First-principles data

VMoC [P21/m, #11] by HSE06 -> density of states within about 0.2 eV of the Fermi energy 0.403 states/eV per atom
HfNb3C2N2 [Pmmm] by optB86b-vdW -> density of states within about 0.2 eV of the Fermi energy 0.397 states/eV per atom
CuPd [P3m1] by HSE06 -> density of states within about 0.2 eV of the Fermi energy 0.412 states/eV per atom, ⟨v_F⟩ 7.102 10⁵ m/s
CoSi [Pnma], -2.4% biaxial strain in the (001) plane by LDA -> density of states within about 0.2 eV of the Fermi energy 0.467 states/eV per atom
Ni2Ti2GeSi [P4mm, #99] by WC -> density of states within about 0.2 eV of the Fermi energy 0.526 states/eV per atom
MgIr2Sn2 [P-3m1] by HISS -> density of states within about 0.2 eV of the Fermi energy 0.301 states/eV per atom
NbTi [Fd-3m, #227] by LDA -> density of states within about 0.2 eV of the Fermi energy 1.897 states/eV per atom, ⟨v_F⟩ 3.517 10⁵ m/s
CaMgZnAl [F-43m], at 4.5 GPa by OFR2 -> density of states within about 0.2 eV of the Fermi energy 0.277 states/eV per atom, ⟨v_F⟩ 9.622 10⁵ m/s
GaNiPt2 [P4/mmm, #123], under +4.5% shear between [001] and [100] by r2SCAN -> density of states within about 0.2 eV of the Fermi energy 0.460 states/eV per atom, ⟨v_F⟩ 3.709 10⁵ m/s, DOS spin polarization near E_F -51.73 %, largest on-site spin moment 0.712 μB, energy difference ΔE with respect to the unstrained lattice 8.788 meV per atom, tangential stress 4.539 GPa
Mo2VTiN2 [Imm2, #44] by vdW-DF3-opt2 -> density of states within about 0.2 eV of the Fermi energy 0.533 states/eV per atom
CuRhHfSi2 [I-4m2, #119] by PBEsol -> density of states within about 0.2 eV of the Fermi energy 0.430 states/eV per atom, G_VRH 67.58 GPa, Hill-averaged Young's modulus 180.8 GPa, elastic stiffness constant C11 220.3 GPa, elastic stiffness constant C12 163.7 GPa, elastic stiffness constant C13 153.6 GPa
TiAg3 [P63/mmc], -1% biaxial strain in the (0001) plane by HSE06 -> density of states within about 0.2 eV of the Fermi energy 0.442 states/eV per atom, DOS spin polarization near E_F 11.82 %, largest on-site spin moment 1.538 μB
PtMn3 [Pm-3m, #221], +3% biaxial strain parallel to (110) by PBEsol (remark: doubtful) -> density of states within about 0.2 eV of the Fermi energy 0.657 states/eV per atom, ⟨v_F⟩ 3.623 10⁵ m/s, DOS spin polarization near E_F -15.40 %, largest on-site spin moment 2.785 μB, energy difference ΔE with respect to the unstrained lattice -129.2 meV per atom, average in-plane normal stress (+ tensile, − compressive) 5.813 GPa; vs lab value: PtMn3 (Pm-3m): ordered moment = 3 μB (for Mn, give or take 0.3, at 77 K, by neutron diffraction, on a powder)
ordered W0.75Mo0.25N [Pm, #6] by HSE06 -> density of states within about 0.2 eV of the Fermi energy 0.560 states/eV per atom
Sn3TeS2Se3 [P3m1, #156] by HSE06 -> density of states within about 0.2 eV of the Fermi energy 0.103 states/eV per atom
Ni3Fe2 [I4/mmm, #139] by BLYP -> density of states within about 0.2 eV of the Fermi energy 0.696 states/eV per atom, DOS spin polarization near E_F -53.51 %, largest on-site spin moment 2.675 μB
TiCu2Zn [F-43m] by PBEsol -> density of states within about 0.2 eV of the Fermi energy 0.423 states/eV per atom, ⟨v_F⟩ 3.857 10⁵ m/s, G_VRH 52.71 GPa, Hill-averaged Young's modulus 141.3 GPa, elastic stiffness constant C11 170.0 GPa, elastic stiffness constant C12 135.9 GPa
ordered Sn0.25Ge0.75 [P3m1, #156], -2% [11-20] uniaxial strain by r²SCAN-L -> density of states within about 0.2 eV of the Fermi energy 0.059 states/eV per atom, energy difference ΔE with respect to the unstrained lattice 4.041 meV per atom, stress along the uniaxial loading direction (positive for tension) -2.019 GPa
SnInAg2Ba [Imm2, #44] by r²SCAN-L -> density of states within about 0.2 eV of the Fermi energy 0.455 states/eV per atom
BaPdCdGa [R3m] by LDA -> density of states within about 0.2 eV of the Fermi energy 0.620 states/eV per atom, ⟨v_F⟩ 4.843 10⁵ m/s
Ga3RhBa [I4mm, #107] by AM05 -> density of states within about 0.2 eV of the Fermi energy 0.614 states/eV per atom
Al2In2As3N [Amm2, #38] by r2SCAN -> density of states within about 0.2 eV of the Fermi energy 0.100 states/eV per atom
SnZr3 [Pmmn, #59] by AM05 -> density of states within about 0.2 eV of the Fermi energy 0.844 states/eV per atom
AlAg3Sr2 [Cm, #8], with the lattice vectors of Sr2Zn3Al by N12 -> density of states within about 0.2 eV of the Fermi energy 0.594 states/eV per atom